Calculated properties

[LDA] KO3Ta (Pm-3m, no. 221): V/N = 12.4 Å^3/atom [lab value: volume = 12.69 Å³/atom (298 K, diffraction)]
[HSE06] chalcopyrite AgInSe2, -0.5% (110) biaxial strain: V/N = 28.1 Å^3/atom [lab value: unstrained AgInSe2 (I-42d): volume = 27.27 Å³/atom (diffraction)]
[PBEsol] CNb2Si (P6_3/mmc, no. 194): V/N = 13.6 Å^3/atom
[r²SCAN+D3(BJ)] Br (C2/m, no. 12), at p = 4 GPa: V/N = 27.0 Å^3/atom [lab value: Br (Cmce) at ambient pressure: volume = 33.99 Å³/atom (250 K, diffraction)]
[PET-OMat-S (machine-learned potential)] Ca3Hf2S7 (I4/mmm, no. 139): V/N = 24.2 Å^3/atom
[PBEsol] Cu2PbS2Te (Imm2, no. 44), at p = 1 GPa: V/N = 22.5 Å^3/atom
[PBEsol] RuSiTi (P-62m, no. 189): V/N = 14.0 Å^3/atom [lab value: RuSiTi (Ima2): volume = 14.16 Å³/atom (diffraction)]
[MS0] AuF4Rb (P4/mmm, no. 123), at p = 10 GPa: V/N = 16.8 Å^3/atom [lab value: AuF4Rb (I4/mcm) at ambient pressure: volume = 18.86 Å³/atom (diffraction)]
[r2SCAN] AlCuTe2 (Ama2, no. 40): V/N = 27.5 Å^3/atom
[PBEsol] Ga4InIrNd (P4/mmm, no. 123): V/N = 19.0 Å^3/atom
[PBEsol] body-centered cubic Ag, at p = 2 GPa: V/N = 16.5 Å^3/atom [lab value: Ag (Fm-3m) at ambient pressure: volume = 16.87 Å³/atom (diffraction)]
[r2SCAN] LaO3Y (Imma, no. 74): V/N = 15.5 Å^3/atom
[r2SCAN] Cu2Si2Zn (C2/m, no. 12), +1% (001) biaxial strain: V/N = 14.7 Å^3/atom
[MACE-MPA-0 (machine-learned potential)] Al3Pt7 (C2/m, no. 12): V/N = 15.0 Å^3/atom
[r2SCAN] HgS7Sn3Zn3 (R3m, no. 160): V/N = 26.0 Å^3/atom
[PET-OMat-S (machine-learned potential)] Se4Ti3 (C2/m, no. 12): V/N = 19.8 Å^3/atom